With GGA-PBEsol, we obtain for Zn2STe in P-4m2, No. 115 ((001) in-plane biaxial strain of +3.6%) a C13 of 44.29 GPa, a C33 of 65.88 GPa, a C44 of 36.45 GPa, a strain energy of 12.79 meV per atom, an average in-plane stress (tensile positive) of 2.537 GPa and a ν (Hill average) of 0.288.
With PBE0, we obtain for zinc-blende CdTe in F-43m (at 4 GPa) a calculated lowest direct bandgap of 2.409 eV. In the lab, CdTe (cubic, F-43m) at ambient pressure shows a band gap of 1.45 eV.
Calculations on titanium(II) sulfide in P4/nmm, No. 129 with GFN1-xTB (tight binding) yield a C44 of -211.5 GPa.
With optB88-vdW, we obtain for Na2Zn in I4/mcm a D(E) averaged from about 0.2 eV below to about 0.2 eV above EF of 0.369 states/eV per atom, a GH of 12.52 GPa, a VRH-averaged elastic modulus E of 31.51 GPa, a C11 of 32.45 GPa, a C12 of 17.14 GPa and a C13 of 11.97 GPa.
Calculations on lonsdaleite (carbon) with r²SCAN yield a cell volume per atom of 5.7 Å^3/atom. As measured, it has a volume of 5.56 Å³/atom (diffraction).
Calculations on SiSn in P-6m2, No. 187 ((0001) in-plane biaxial strain of +2.25%) with GGA-PBEsol yield an elastic Debye temperature θD of 305.6 K.
Calculations on sphalerite zinc(II) selenide with GGA-PBEsol yield a bulk modulus B of 66 GPa. Experimentally, it has a bulk modulus of 62.4 GPa.
With GGA-PBEsol, we obtain for Nb2VCN2 in I4mm, No. 107 a density of 7.585 g/cm^3, a mean distance to the closest neighbouring atom of 2.092 Å, a length of lattice vector a of 3.067 Å, a c of 12.88 Å and an average distance from the Nb site to its 6 nearest neighbors of 2.172 Å.
With r²SCAN, we obtain for InGa3Sb4 in P-43m, No. 215 a cell volume per atom of 30.5 Å^3/atom.
With GGA-PBEsol, we obtain for Sc2PC2 in I4/mmm (on the lattice of Sc2BC2) a D(E) averaged from about 0.2 eV below to about 0.2 eV above EF of 0.306 states/eV per atom, an orientationally averaged unscreened plasma frequency of 5.285 eV, an intraband plasma energy for polarisation parallel to the basal plane of 4.112 eV, a free-carrier plasma energy in the c direction of 7.070 eV, a mean ρ0 × λ over crystal directions of 12.19 10⁻¹⁶ Ω m² and a basal-plane resistivity scaling figure of merit (ρ0λ) of 17.04 10⁻¹⁶ Ω m².
Calculations on Sn3Si5 in P-4m2 with PET-OMAD-S (machine-learned potential) yield a bulk modulus B of 64 GPa.
With PET-OMAD-S (machine-learned potential), we obtain for hcp Y in P63/mmc (remark: without LO-TO splitting) a highest Γ-point phonon frequency of 122 cm-1.